{"compound": "Ba2PbTi3O9", "space_group": "P4/mmm", "method": "MACE-MPA-0 (machine-learned potential)", "remark": "without LO-TO splitting", "highest Γ-point phonon frequency [1/cm]": 688}
{"compound": "Ba2SrPbO", "space_group": "P4/mmm", "system": "+3.6% biaxial strain in the (001) plane, other dimensions held", "method": "PBE", "remark": "without LO-TO splitting", "highest Γ-point phonon frequency [1/cm]": 164}
{"compound": "InN (indium mononitride)", "method": "LDA", "remark": "without LO-TO splitting", "highest Γ-point phonon frequency [1/cm]": 582, "measured": "InN (F-43m): highest zone-centre phonon 457 cm⁻¹ (film, Raman scattering)"}
{"compound": "Sr2MnReBi4", "space_group": "I-4m2", "method": "PET-OMat-S (machine-learned potential)", "remark": "without LO-TO splitting", "highest Γ-point phonon frequency [1/cm]": 181}
{"compound": "Sc2Al3BN6", "space_group": "Cm", "method": "PET-MAD-S 1.6 (machine-learned potential)", "remark": "without LO-TO splitting", "highest Γ-point phonon frequency [1/cm]": 888}
{"compound": "TiS2 (titanium disulphide)", "space_group": "P-3m1", "system": "(0001) plane strained biaxially by +3%, remaining dimensions unchanged", "method": "GFN1-xTB (tight binding)", "remark": "doubtful: it relaxed to a cell whose proportions differ from the given one's by over 8%; without LO-TO splitting", "highest Γ-point phonon frequency [1/cm]": 297}
{"compound": "In2FeAlO6", "space_group": "C2/m", "method": "SevenNet-0 (machine-learned potential)", "remark": "without LO-TO splitting", "highest Γ-point phonon frequency [1/cm]": 669}
{"compound": "Ga3As2Sb", "space_group": "Imm2", "method": "revPBE+D3(BJ)", "remark": "without LO-TO splitting", "highest Γ-point phonon frequency [1/cm]": 272}
{"compound": "PbSnZr2O6", "space_group": "P4/mmm", "method": "PBEsol", "remark": "without LO-TO splitting", "highest Γ-point phonon frequency [1/cm]": 755}
{"compound": "Mg2CdZn3O6", "space_group": "R3", "method": "PBEsol", "remark": "without LO-TO splitting", "highest Γ-point phonon frequency [1/cm]": 579}
{"compound": "AlB2-type zirconium boride", "system": "+3.6% [11-20] uniaxial strain, lateral dimensions fixed", "method": "r²SCAN", "remark": "without LO-TO splitting", "highest Γ-point phonon frequency [1/cm]": 762}
{"compound": "Li3Cu5O4", "space_group": "C2", "method": "MACE-MPA-0 (machine-learned potential)", "remark": "without LO-TO splitting", "highest Γ-point phonon frequency [1/cm]": 718}
{"compound": "B4N3P", "space_group": "Pmm2", "method": "PBE+D3(BJ)", "remark": "without LO-TO splitting", "highest Γ-point phonon frequency [1/cm]": 1531}
{"compound": "W3Mo5N8", "space_group": "P-6m2", "method": "MACE-MPA-0 (machine-learned potential)", "remark": "without LO-TO splitting", "highest Γ-point phonon frequency [1/cm]": 617}
{"compound": "ScAl2Sb3", "space_group": "P-6m2", "method": "PBEsol", "remark": "without LO-TO splitting", "highest Γ-point phonon frequency [1/cm]": 286}
{"compound": "TiSTe", "system": "2D sheet, both in-plane lattice constants changed by -1%", "method": "PBE", "remark": "without LO-TO splitting", "highest Γ-point phonon frequency [1/cm]": 355}